At the HSE03 level, tetragonal Cd₂MgO₄Sn [P4mm] (at 5 GPa) shows a calculated smallest valence-to-conduction band gap at the same k-point of 1.724 eV.
At the PBE level, tetragonal aluminium niobate (AlNbO₄) [P4̄m2] (at 6 GPa) shows a calculated smallest valence-to-conduction band gap at the same k-point of 2.266 eV.
At the MS2 level, rhombohedral ordered AlAs₀.₅Sb₀.₅ [R3m] shows a calculated smallest valence-to-conduction band gap at the same k-point of 0.964 eV.
According to r2SCAN, tetragonal Hf₂O₆PbSr [P4/mmm] has a calculated smallest valence-to-conduction band gap at the same k-point of 3.731 eV.
At the LDA (VWN) level, LaYO3 [P3m1] (-1.5% biaxial strain in the (10-10) plane, other dimensions held) shows a calculated smallest valence-to-conduction band gap at the same k-point of 4.294 eV.
According to HSE03, orthorhombic GeSeSnTe [Pmc2₁] (+2% (100) biaxial strain) has a calculated smallest valence-to-conduction band gap at the same k-point of 1.041 eV.
Experimentally, unstrained TiO2 (anatase, I41/amd) has a smallest direct gap of 3.5 eV. According to LDA, trigonal titania (TiO₂) [P3₂21] (-0.75% (0001) biaxial strain) has a calculated smallest valence-to-conduction band gap at the same k-point of 3.792 eV.
At the r²SCAN+rVV10 level, triclinic CdNbO₇VZn [P1] (under biaxial strain of -3% in the (001) plane, other dimensions fixed) shows a calculated smallest valence-to-conduction band gap at the same k-point of 3.259 eV.
Experiment gives unstrained SiO2 (P42/mnm) an optical gap of 8.75 eV (single crystal, 290 K, optical absorption threshold). According to mBJ, β-quartz silicon dioxide (under biaxial strain of +2.4% in the (101̄0) plane, other dimensions fixed) has a calculated smallest valence-to-conduction band gap at the same k-point of 7.888 eV.
At the HSE06@PBE level, a 2D sheet of Bi₂SeTe₂ (uniaxially strained in-plane by -2%, normal to a shortest lattice vector) shows a calculated smallest valence-to-conduction band gap at the same k-point of 1.710 eV.
In the lab, SnO2 (rutile, P42/mnm) shows a band gap of 3.8 eV (powder, UV-vis-NIR diffuse reflectance). At the GW (G0W0@PBE) level, tetragonal stannic oxide (SnO₂) [P4₂/nmc] shows a calculated smallest valence-to-conduction band gap at the same k-point of 1.583 eV.
In experiments on SnO (P4/nmm), the smallest direct gap is 2.27 eV. At the LDA level, α-stannous oxide [P4/nmm] shows a calculated smallest valence-to-conduction band gap at the same k-point of 1.990 eV.
According to r²SCAN+rVV10, Pb2HfTiO6 [P4mm] (+1% uniaxial strain along [001]) has a calculated smallest valence-to-conduction band gap at the same k-point of 3.240 eV.
In the lab, unstrained SrTe (Fm-3m) shows a smallest direct gap of 3.6 eV (optical spectroscopy). At the HSE06@PBE level, rock salt strontium telluride (-1.6% (001) biaxial strain) shows a calculated smallest valence-to-conduction band gap at the same k-point of 3.125 eV.
At the PBE+D3 level, monoclinic Ge₃N₈Si₂Sn [Pm] (applied [001]–[010] shear of +1.5%) shows a calculated smallest valence-to-conduction band gap at the same k-point of 2.080 eV.
Measurements on InAs0.5Sb0.5 (alloy, zinc blende, F-43m) find a band gap of 0.11 eV (film, 5 K, magneto-infrared transmission). At the PBE0 level, rhombohedral ordered InAs₀.₅Sb₀.₅ [R3m] shows a calculated smallest valence-to-conduction band gap at the same k-point of 0.269 eV.
According to HSE06, hexagonal ordered CaSe₀.₅Te₀.₅ [P6̄m2] has a calculated smallest valence-to-conduction band gap at the same k-point of 2.795 eV.
As measured, unstrained ZrO2 (monoclinic, P21/c) has a smallest direct gap of 5.3 eV (electron energy loss spectroscopy). At the HSE06 level, ZrO2 [I41/amd] (on the lattice of TiO2) shows a calculated smallest valence-to-conduction band gap at the same k-point of 5.723 eV.
According to r2SCAN, orthorhombic Hf₂O₈TiZr [Pmm2] has a calculated smallest valence-to-conduction band gap at the same k-point of 2.713 eV.
At the r2SCAN level, defect pyrochlore silver tantalate (-2.4% (110) biaxial strain) shows a calculated smallest valence-to-conduction band gap at the same k-point of 1.834 eV.
According to HSEsol, orthorhombic carbon dioxide (CO₂) [C222₁] has a calculated smallest valence-to-conduction band gap at the same k-point of 9.103 eV.
According to PBE0@PBE, orthorhombic ordered Sn₀.₅Ge₀.₅N [Ima2] (-2.25% (001) biaxial strain) has a calculated smallest valence-to-conduction band gap at the same k-point of 2.650 eV.
At the HSE03 level, orthorhombic lithium metasilicate (Li₂SiO₃) [Cmc2₁] shows a calculated smallest valence-to-conduction band gap at the same k-point of 6.963 eV.
According to HSE06@PBE, y-YDS (uniaxially strained by -2% along [100]) has a calculated smallest valence-to-conduction band gap at the same k-point of 7.220 eV.